{"compound": "BiNbO4", "space_group": "C2", "method": "r2SCAN meta-GGA", "remark": "has imaginary modes; without LO-TO splitting", "highest zone-center phonon [cm⁻¹]": 732, "measured": "BiNbO4 (Pnna): highest zone-centre phonon = 894 cm⁻¹ (powder, Raman scattering at room temperature)"}
{"compound": "ErS2", "space_group": "P21/c", "method": "r2SCAN meta-GGA", "remark": "without LO-TO splitting", "highest zone-center phonon [cm⁻¹]": 399}
{"compound": "B20 OsSi", "method": "r2SCAN meta-GGA", "remark": "without LO-TO splitting", "highest zone-center phonon [cm⁻¹]": 478}
{"compound": "LuAlO3 perovskite", "method": "r2SCAN meta-GGA", "remark": "without LO-TO splitting", "highest zone-center phonon [cm⁻¹]": 728}
{"compound": "Mn3Ge", "space_group": "Pmmn", "method": "r2SCAN meta-GGA", "remark": "without LO-TO splitting", "highest zone-center phonon [cm⁻¹]": 259}
{"compound": "CsAgF3", "space_group": "I4/mcm", "method": "PBEsol+U", "remark": "without LO-TO splitting", "highest zone-center phonon [cm⁻¹]": 426, "measured": "highest zone-centre phonon = 477 cm⁻¹ (tetragonal distorted perovskite, powder, 300 K, Raman)"}
{"compound": "SrIn2CrF8", "space_group": "P-1", "method": "r2SCAN+U", "remark": "has imaginary modes; without LO-TO splitting", "highest zone-center phonon [cm⁻¹]": 525}
{"compound": "C9H7BrCuN3O2", "space_group": "P-1", "method": "r2SCAN+rVV10", "remark": "without LO-TO splitting", "highest zone-center phonon [cm⁻¹]": 3249}
{"compound": "RbRuF6", "space_group": "R-3m", "method": "r2SCAN meta-GGA", "remark": "has imaginary modes; without LO-TO splitting", "highest zone-center phonon [cm⁻¹]": 654}
{"compound": "AgCuHgSiS4", "space_group": "I-4", "method": "r2SCAN meta-GGA", "remark": "without LO-TO splitting", "highest zone-center phonon [cm⁻¹]": 495}
{"compound": "CsXeF7", "space_group": "P213", "method": "r2SCAN meta-GGA", "remark": "without LO-TO splitting", "highest zone-center phonon [cm⁻¹]": 547}
{"compound": "beta-HgS", "method": "r2SCAN+rVV10", "remark": "without LO-TO splitting", "highest zone-center phonon [cm⁻¹]": 166, "measured": "HgS (F-43m): highest zone-centre phonon = 177 cm⁻¹ (film, optical spectra)"}